{"formula": "copper gallium oxide", "sg": "P3m1", "case": "+1% biaxial strain in the (0001) plane, other dimensions held", "xc": "PBE+D3(BJ)", "average nearest-neighbor distance [angstrom]": 1.934, "minimum first-shell distance around Cu [angstrom]": 1.874, "longest center-to-vertex distance in the Cu coordination polyhedron [angstrom]": 2.111}
{"formula": "TiW2NbSi4", "sg": "Pmm2", "case": "+0.8% uniaxial strain along [100]", "xc": "PET-OMat-S (machine-learned potential)", "ΔE vs. the undeformed cell [meV atom⁻¹]": 0.187, "uniaxial stress (+ tensile, − compressive) [GPa]": 0.497}
{"formula": "berlinite aluminum phosphate", "case": "-2% biaxial strain in the (0001) plane", "xc": "DFT (PBE)", "(0001) out-of-plane strain [%]": 0.624}
{"formula": "ZrIn8", "sg": "I4/mmm", "xc": "DFT (PBE)", "density [g cm⁻³]": 7.314, "average nearest-neighbor distance [angstrom]": 3.218, "lattice parameter a [angstrom]": 10.19, "c [angstrom]": 4.415, "⟨d_NN⟩ (In site, 12-fold coordination) [angstrom]": 3.315}
{"formula": "Cu2NiSe3", "sg": "P-6m2", "xc": "DFT (PBEsol)", "net magnetic moment μ [μ_B/atom]": 0.0}
{"formula": "alpha-bismuth ferrite", "case": "-4.5% biaxial strain in the (0001) plane, other dimensions held", "measured": "unstrained BiFeO3 (R3c): ordered moment 3.75 μB (for Fe)", "xc": "SCAN", "remark": "not the ground state", "average DOS within approximately ±0.2 eV of the Fermi level [states/eV per atom]": 0.326, "spin polarization P close to the Fermi level [%]": -36.56, "max. atomic spin moment m_s [Bohr magnetons]": 3.900}
{"formula": "YBi2O4Cl", "sg": "P4/mmm", "case": "+1.5% uniaxial strain along [001]", "xc": "DFT (PBEsol)", "electron effective mass m* [m0]": 0.24}
{"formula": "HfSSe", "sg": "P2/m", "xc": "PBE+D3(BJ)", "average volume per atom [Å³ per atom]": 23}
{"formula": "SrPt5", "sg": "P6/mmm", "measured": "volume 18.35 Å³/atom (diffraction)", "xc": "DFT (PBEsol)", "average volume per atom [Å³ per atom]": 18}
{"formula": "AlInO3", "sg": "R3c", "case": "-3% uniaxial strain along [11-20]", "xc": "MACE-MPA-0 (machine-learned potential)", "lowest zone-center optical phonon frequency (negative if imaginary) [cm^-1]": 140.9}
{"formula": "Al5B2N7", "sg": "R3m", "xc": "DFT (PBEsol)", "formation energy per atom [eV per atom]": -1.2}
{"formula": "Pd2Co3", "sg": "R-3m", "case": "+1.6% biaxial strain in the (001) plane, other dimensions held", "xc": "DFT (PBEsol)", "remark": "doubtful", "ΔE vs. the undeformed cell [meV atom⁻¹]": 9.659}
{"formula": "ScGe2SbTe5", "sg": "P3m1", "case": "at 2 GPa", "xc": "rev-vdW-DF2", "(V − V_0)/V_0 [%]": -4.128}
{"formula": "SnPtS4", "case": "2D slab", "xc": "BLYP", "directionally averaged hole effective mass (harmonic mean) [m0]": 0.541}
{"formula": "vacancy-ordered double perovskite rubidium hexabromostannate", "sg": "Fm-3m", "case": "-1.5% biaxial strain in the (001) plane", "xc": "HSE06@PBE", "computed smallest direct gap [eV]": 2.185}
{"formula": "BaCaTi2O6", "sg": "Fm-3m", "xc": "MACE-MPA-0+D3(BJ) (machine-learned potential)", "average volume per atom [Å³ per atom]": 12}
{"formula": "Ba4TiSnO8", "sg": "C2/m", "xc": "SevenNet-0 (machine-learned potential)", "formation energy per atom [eV per atom]": -2.7}
{"formula": "tetragonal WO3", "sg": "P4/ncc", "xc": "DFT (PBEsol)", "E − E(P21/c) [meV atom⁻¹]": 3.46}
{"formula": "molybdenum ditelluride", "case": "2D slab, -1% biaxial strain in its plane", "xc": "Stillinger-Weber (force field)", "ΔE vs. the undeformed cell [meV atom⁻¹]": 2.500, "average in-plane stress (tensile positive) [N/m]": -1.107}
{"formula": "1T-tantalum diselenide", "sg": "P-3m1", "xc": "PBE+D3(BJ)", "average DOS within approximately ±0.2 eV of the Fermi level [states/eV per atom]": 0.483, "mean Fermi velocity ⟨v_F⟩ [10⁵ m/s]": 5.702}
{"formula": "KNa2Ni2F7", "sg": "I4/mmm", "xc": "DFT (r2SCAN)", "max. atomic spin moment m_s [Bohr magnetons]": 1.720}
{"formula": "InAl3P2As2", "sg": "Pmm2", "case": "+3% biaxial strain in the (010) plane", "xc": "DFT (PBEsol)", "lowest zone-center optical phonon frequency (negative if imaginary) [cm^-1]": 63.10}
{"formula": "In2HfMnSi2", "sg": "P-3m1", "xc": "SevenNet-0 (machine-learned potential)", "C11 [GPa]": 119.0, "C12 [GPa]": 92.83, "C13 [GPa]": 57.19, "C33 [GPa]": 125.3, "C44 [GPa]": 3.01}
{"formula": "CsAlSeTe", "sg": "Fmmm", "case": "+1.5% uniaxial strain along [010]", "xc": "PBE0@PBE", "computed electronic band gap [eV]": 3.7}